First-principles data

## LaZrSi3 [P63/mmc], same cell size and shape as LaTaSi3
r2SCAN results
phonon-limited resistivity at 300 K: 20.2 μΩ cm

## ordered Ba0.5Sr0.5ZnSi0.5Ge0.5 [P3m1]
PBEsol results
phonon-limited resistivity at 300 K: 64.2 μΩ cm

## ZrTaMo2 [Fm-3m]
r2SCAN results
phonon-limited resistivity at 300 K: 13.2 μΩ cm

## YSc2 [R-3m]
r2SCAN results
remark: doubtful
phonon-limited resistivity at 300 K: 104.7 μΩ cm

## Mg3Y2Sc [P4/mmm]
r2SCAN results
phonon-limited resistivity at 300 K: 34.8 μΩ cm

## ScHf2N2 [Immm], same cell size and shape as ScTi2N2
r2SCAN results
phonon-limited resistivity at 300 K: 35.8 μΩ cm

## Ni2Ga2Al [P-3m1]
PBEsol results
phonon-limited resistivity at 300 K: 6.2 μΩ cm

## WMoRu3Ag3 [Amm2]
PBEsol results
phonon-limited resistivity at 300 K: 47.7 μΩ cm

## Ir3Au [Cmmm]
PBEsol results
phonon-limited resistivity at 300 K: 15.1 μΩ cm

## Y3Al4Ge2 [P-62m]
r2SCAN results
phonon-limited resistivity at 300 K: 93.9 μΩ cm

## PdAuCu [I4mm]
r2SCAN results
phonon-limited resistivity at 300 K: 2.2 μΩ cm

## VMoP2 [P-3m1]
r2SCAN results
phonon-limited resistivity at 300 K: 22.0 μΩ cm

## Y4NS3 [I4/mmm]
PBEsol results
phonon-limited resistivity at 300 K: 27.4 μΩ cm

## V6IrGa [Pm-3]
r2SCAN results
phonon-limited resistivity at 300 K: 78.8 μΩ cm

## IrO2 [P42/mnm], +3% uniaxial strain along [001]
PBEsol results
phonon-limited resistivity at 300 K: 8.1 μΩ cm
measured: unstrained IrO2 (P42/mnm): resistivity 30 μΩ cm (295 K)

## HfZrLiZn [P4mm]
PBEsol results
phonon-limited resistivity at 300 K: 48.4 μΩ cm